DFT-LDA gives the titanium tantalum niobium carbide TiTa$_2$NbC$_4$ [Cmmm] ((001)-plane biaxial strain: +1.6%) a lattice parameter along the a axis of 6.307 Å, a lattice constant b of 8.923 Å, a c-axis lattice parameter of 3.076 Å, a density ρ of 10.56 g/cc, an average nearest-neighbor distance of 2.197 Å and a shortest Ti–neighbor distance in the first coordination shell of 2.181 Å. DFT-LDA gives ordered Hf$_{0.4}$Ti$_{0.6}$N [R-3m] ((0001)-plane biaxial strain: +2%) a DOS near E$_F$ (about ±0.2 eV) of 0.405 states/eV per atom. DFT (PBEsol) predicts that CuFe2O4 [Fd-3m] (remark: doubtful) has a largest on-site spin moment of 1.326 Bohr magnetons. DFT (PBEsol) gives zirconium nitride [P6$_3$/mmc] ((0001)-plane biaxial strain: -0.8%) a mean atomic volume of 11.7 Å^3/atom. In the lab, unstrained ZrN (Fm-3m) shows a volume of 11.99 Å³/atom (diffraction).